Computed values

[DFT-LDA] orthorhombic NiTaNbMo3 in No. 35, lattice parameters set to TiTaNbMo3 values: D(E) averaged from about 0.2 eV below to about 0.2 eV above E_F = 0.782 states/eV per atom
[optB88-vdW] trigonal TaWS2Se2 in No. 156, +0.75% uniaxial strain parallel to [11-20]: D(E) averaged from about 0.2 eV below to about 0.2 eV above E_F = 0.435 states/eV per atom
[LAK] cubic perovskite SrMoO3: D(E) averaged from about 0.2 eV below to about 0.2 eV above E_F = 0.379 states/eV per atom
[DFT (PBEsol)] hexagonal FeGe, +2.4% [0001]/[1-100] shear strain: D(E) averaged from about 0.2 eV below to about 0.2 eV above E_F = 0.769 states/eV per atom, electron spin polarization in an energy window around E_F = -56.45 %, largest local magnetic moment (spin contribution) = 1.347 μB, E_strained − E_unstrained = 1.901 meV atom⁻¹, stress in shear = 1.836 GPa; vs measured: unstrained FeGe (P6/mmm): ordered moment = 1.6 μB (single crystal, for Fe, 4.2 K, single-crystal neutron diffraction)
[vdW-DF] Sn2Si in Imma, +1% uniaxial strain along [010], other dimensions held: D(E) averaged from about 0.2 eV below to about 0.2 eV above E_F = 0.116 states/eV per atom, E_strained − E_unstrained = 0.724 meV atom⁻¹, uniaxial normal stress (compression negative) = 0.663 GPa
[DFT (PBE)] orthorhombic TiGeSi in No. 22, -3% uniaxial strain parallel to [001]: D(E) averaged from about 0.2 eV below to about 0.2 eV above E_F = 0.335 states/eV per atom, uniaxial normal stress (compression negative) = -10.65 GPa
[DFT (PBE)] cubic CoCu in No. 221: D(E) averaged from about 0.2 eV below to about 0.2 eV above E_F = 0.857 states/eV per atom, mean carrier speed at the Fermi energy = 3.246 10⁵ m/s, electron spin polarization in an energy window around E_F = -72.36 %, largest local magnetic moment (spin contribution) = 1.403 μB
[PW91] CsCl-type CoSi: D(E) averaged from about 0.2 eV below to about 0.2 eV above E_F = 0.815 states/eV per atom, electron spin polarization in an energy window around E_F = -57.39 %, largest local magnetic moment (spin contribution) = 0.624 μB
[optB86b-vdW] tetragonal ordered Si0.5Sn0.5 in No. 119: D(E) averaged from about 0.2 eV below to about 0.2 eV above E_F = 0.418 states/eV per atom, mean carrier speed at the Fermi energy = 12.03 10⁵ m/s
[DFT (PBEsol)] MgZn in P-6m2, +1.5% biaxial strain in the (0001) plane: D(E) averaged from about 0.2 eV below to about 0.2 eV above E_F = 0.297 states/eV per atom, mean carrier speed at the Fermi energy = 10.91 10⁵ m/s, E_strained − E_unstrained = 2.109 meV atom⁻¹, average in-plane normal stress (+ tensile, − compressive) = 1.155 GPa
[DFT-LDA] orthorhombic Cs4GaVAs4 in No. 23, -2.4% equibiaxial strain in (010): D(E) averaged from about 0.2 eV below to about 0.2 eV above E_F = 0.211 states/eV per atom, largest local magnetic moment (spin contribution) = 0.059 μB
[DFT (PBEsol)] hexagonal close-packed Y, external pressure of 4.5 GPa: D(E) averaged from about 0.2 eV below to about 0.2 eV above E_F = 1.839 states/eV per atom